{"compound": "hcp Tc", "space_group": "P63/mmc", "method": "rev-vdW-DF2", "elastic constant C33 [GPa]": 567, "elastic constant C44 [GPa]": 131, "elastic constant C66 [GPa]": 135}
{"compound": "rock-salt rubidium chloride", "method": "PBE", "lattice constant a [Å]": 6.700, "experimental value": "a = 6.54 Å"}
{"compound": "pyrochlore lanthanum hafnium oxide", "space_group": "#227", "method": "PBEsol, harmonic, on the crystal relaxed again in that", "remark": "without LO-TO splitting", "highest zone-center phonon frequency [cm-1]": 747, "experimental value": "highest zone-centre phonon = 755 cm⁻¹ (pyrochlore, powder, highest Raman-active mode, F2g, Raman spectroscopy)"}
{"compound": "tantalum pentachloride (TaCl5)", "space_group": "#12", "method": "rev-vdW-DF2", "volume [Å³/atom]": 26, "experimental value": "volume = 26.38 Å³/atom (193 K, diffraction)"}